DFT results

When In2AlSbAs2 (#119) (-3% equibiaxial strain in (001)) is calculated with PBE0, the calculated band gap is 1.04 eV.
We ran HSE on Pb2HfTiO6 (#160) and found that its calculated smallest valence-to-conduction band gap at the same k-point is 4.232 eV.
We ran r²SCAN on YB3O6 (#72) and found that its lattice constant a is 6.062 Å, its b lattice parameter is 8.327 Å, its cell length c is 7.759 Å, its ρ_calc is 3.685 g/cm3, its nearest-neighbor distance averaged over all atoms is 1.475 Å and its minimum first-shell distance around B is 1.334 Å.
When LaTeCl (#129) (uniaxial [110] strain of -3.6%) is calculated with PET-OMat-S (machine-learned potential), the lowest Γ-point phonon frequency excluding acoustic modes (imaginary reported as negative) is 57.00 cm-1.
When Ga3AlP3As (#8) ((001) in-plane biaxial strain of +2.4%, no out-of-plane cell relaxation) is calculated with HSE06@PBE, the calculated smallest valence-to-conduction band gap at the same k-point is 1.846 eV.
When NbN (#225) (under 9 GPa) is calculated with revPBE, the volume is 10.8 Å3/atom. Experiment gives NbN (Fm-3m) at ambient pressure a volume of 10.47 Å³/atom (diffraction).
We ran PET-MAD-S 1.6 (machine-learned potential) on HfSi3C2Ge2 (Cmm2) (remark: without LO-TO splitting) and found that its highest-frequency Γ mode without LO–TO splitting is 745 cm-1.
When RuCoAl2 (#123) ((001) in-plane biaxial strain of -2.4%, no out-of-plane cell relaxation) is calculated with r²SCAN, the nearest-neighbor distance averaged over all atoms is 2.464 Å, the minimum first-shell distance around Ru is 2.516 Å and the longest Ru–neighbour distance in the first coordination sphere is 2.516 Å.
We ran GGA-PBE on CdZn4Se5 (#119) (uniaxial [001] strain of -2%) and found that its lattice constant a is 4.143 Å, its cell length c is 28.70 Å, its ρ_calc is 5.183 g/cm3, its nearest-neighbor distance averaged over all atoms is 2.504 Å, its minimum first-shell distance around Zn is 2.485 Å and its longest Zn–neighbour distance in the first coordination sphere is 2.491 Å.
We ran GGA-PBEsol on Be4CdS5 (#119) and found that its harmonic mean of the directional hole effective masses is 0.606 m_0.
When a free-standing 2D crystal of Ta2NiSe5 is calculated with r²SCAN, the E_f is -0.83 eV atom⁻¹.
When orthorhombic FeS2 is calculated with GGA-PBEsol, the calculated smallest valence-to-conduction band gap at the same k-point is 1.232 eV.
When YGaAl2N4 (#111) is calculated with PET-OMat-S (machine-learned potential) (remark: without LO-TO splitting), the highest-frequency Γ mode without LO–TO splitting is 687 cm-1.
When Ni3Sb (#59) is calculated with GGA-PBE, the lattice constant a is 4.284 Å, the b lattice parameter is 5.332 Å, the cell length c is 4.545 Å, the ρ_calc is 9.528 g/cm3, the nearest-neighbor distance averaged over all atoms is 2.591 Å and the minimum first-shell distance around Ni is 2.585 Å. In the lab, it shows a = 4.301, b = 5.35, c = 4.526 Å (diffraction, on the paper's own axes).
We ran GGA-PBE on TiCrSe2 (#164) and found that its electronic density of states near the Fermi level (within about 0.2 eV) is 0.630 states/eV per atom, its mean carrier speed at the Fermi energy is 2.633 10⁵ m/s, its DOS spin polarization near EF is -2.71 % and its maximum local spin moment is 3.439 μB.
When SnGeSSe (Pm) (-2% biaxial strain in the (001) plane) is calculated with HSE06@PBE, the calculated smallest valence-to-conduction band gap at the same k-point is 0.792 eV.
When a free-standing 2D crystal of In2Te3 is calculated with PBEsol+D3(BJ), the E_vac − EF is 5.17 eV.
When VNiCu (#44) (uniaxial [001] strain of +3%) is calculated with WC (remark: doubtful: it includes the strain energy of another functional's geometry), the strain energy per atom is 7.413 meV atom⁻¹.
We ran GGA-PBEsol on W2SiN (#123) (at the lattice parameters of Nb2SiN) and found that its electronic density of states near the Fermi level (within about 0.2 eV) is 0.890 states/eV per atom and its mean carrier speed at the Fermi energy is 3.824 10⁵ m/s.
We ran LDA on a free-standing 2D crystal of Sb2O2ClBr (+2.4% in-plane uniaxial strain perpendicular to the shortest lattice vector) and found that its electron effective mass is 0.25 m_0.
We ran GGA-PBEsol on a free-standing 2D crystal of BSb and found that its CBM depth below vacuum is 4.24 eV.
We ran GGA-PBE on quartz-type GeO2 (remark: doubtful) and found that its harmonic mean of the directional hole effective masses is 4.635 m_0.
When BiAsSe2Te (#160) (at the lattice parameters of BiSbSe2Te) is calculated with PBE+D3(BJ), the lowest Γ-point phonon frequency excluding acoustic modes (imaginary reported as negative) is 12.59 cm-1.
When Sc2PbSnO6 (#148) is calculated with GGA-PBE, the ρ_calc is 5.831 g/cm3, the nearest-neighbor distance averaged over all atoms is 2.111 Å, the lattice constant a is 5.738 Å, the cell length c is 15.33 Å and the ⟨d⟩ from the Sc site to its 6 NNs is 2.175 Å.